Calculations on Sr8V3Rh2 in #115 with DFT (PBE) yield a lattice constant a of 7.697 Å and a lattice constant c of 7.667 Å. With DFT (PBEsol), we obtain for alpha-NaFeO2-type potassium bismuth sulfide a lattice constant a of 4.090 Å, a lattice constant c of 22.01 Å, a density of 4.878 g/cm³ and a mean distance to the nearest neighbour of 2.915 Å. Experiment gives it a = 4.13, c = 22.095 Å (293 K, synchrotron powder diffraction). With DFT (PBE), we obtain for wurtzite zinc sulfide in #186 a lattice constant a of 3.846 Å, a lattice constant c of 6.307 Å, a density of 4.005 g/cm³, a mean distance to the nearest neighbour of 2.357 Å, a shortest distance from S to its first shell of neighbours of 2.357 Å and a longest distance from S to its first shell of neighbours of 2.362 Å. Measurements on ZnS (P63mc) find a = 3.82, c = 6.26 Å (wurtzite 2H, synthetic) and a density of 4.09 g/cm³ (wurtzite 2H, X-ray density). With DFT (PBEsol), we obtain for Co2PdNi3 in P3m1 (-3% biaxial strain in the (0001) plane) a lattice constant a of 2.449 Å, a lattice constant c of 12.44 Å, a density of 10.29 g/cm³, a mean distance to the nearest neighbour of 2.433 Å, a shortest distance from Pd to its first shell of neighbours of 2.449 Å and a longest distance from Pd to its first shell of neighbours of 2.650 Å. Calculations on Rb2PbSnIBr5 in Pmmm with DFT (PBEsol) yield a lattice constant a of 5.794 Å, a lattice constant b of 6.054 Å, a lattice constant c of 11.58 Å, a density of 4.182 g/cm³ and a mean distance to the nearest neighbour of 3.125 Å. With DFT (PBEsol), we obtain for Pb2O3 (lead sesquioxide) in #14 (+1.2% uniaxial strain along [100]) a lattice constant a of 7.648 Å, a lattice constant b of 5.633 Å, a lattice constant c of 7.788 Å, a density of 9.946 g/cm³, a mean distance to the nearest neighbour of 2.185 Å and a shortest distance from O to its first shell of neighbours of 2.121 Å. Measurements on unstrained Pb2O3 (monoclinic, P21/c) find a density of 10.05 g/cm³. Calculations on Cs2YAsSe in #187 (-1% biaxial strain in the (0001) plane) with DFT-LDA yield a lattice constant a of 4.628 Å, a lattice constant c of 10.48 Å, a density of 4.346 g/cm³, a mean distance to the nearest neighbour of 3.054 Å, a shortest distance from As to its first shell of neighbours of 2.672 Å and a longest distance from As to its first shell of neighbours of 2.672 Å. With DFT (PBEsol), we obtain for ScTaSbP in #187 (-1.2% uniaxial strain along [1-100]) a lattice constant a of 3.633 Å, a lattice constant c of 13.30 Å, a density of 8.204 g/cm³, a mean distance to the nearest neighbour of 2.587 Å, a shortest distance from Ta to its first shell of neighbours of 2.467 Å and a longest distance from Ta to its first shell of neighbours of 2.475 Å.